| compound | symmetry | system | method | result | measured |
|---|---|---|---|---|---|
| A-type lutetium oxide | P-3m1 | +1.5% biaxial strain in the (0001) plane, other dimensions held | DFT-PBEsol | strain energy per atom 6.700 meV atom⁻¹; average in-plane stress (tensile positive) 5.988 GPa | - |
| HfZrTi2O8 | C222 | +1.5% biaxial strain in the (001) plane | GLLB-SC | calculated energy gap 4.45 eV | - |
| Pd5In3 | Pbam | -1% biaxial strain in the (010) plane | DFT-PBE | atomic volume 17.1 Å³/atom | unstrained Pd5In3 (Pbam): volume 16.35 Å³/atom (diffraction) |
| NiCuAl2 | R3m | - | DFT (LDA) | DOS within ~0.2 eV of E_F 0.465 states/eV per atom; average v_F 5.201 10⁵ m/s | - |
| inverse spinel magnesium gallate | Imma | - | SevenNet-l3i5 (machine-learned potential) | ΔE_f -2.14 eV/atom | - |
| Ni3Cu3Sn2 | Amm2 | +1.5% biaxial strain in the (001) plane, other dimensions held | MACE-MPA-0 (machine-learned potential) | strain energy per atom 5.268 meV atom⁻¹; average in-plane stress (tensile positive) 3.954 GPa | - |
| octalithium stannate (Li8SnO6) | R-3 | +1% biaxial strain in the (10-10) plane | DFT-PBEsol | atomic volume 8.9 Å³/atom | unstrained Li8SnO6 (R-3): volume 8.77 Å³/atom (diffraction) |
| ordered Hg0.25Zn0.75S | Pm | +2% biaxial strain in the (010) plane | PET-OMAD-S (machine-learned potential) | lowest optical-branch frequency at the BZ center (negative for an imaginary mode) 34.55 cm⁻¹ | - |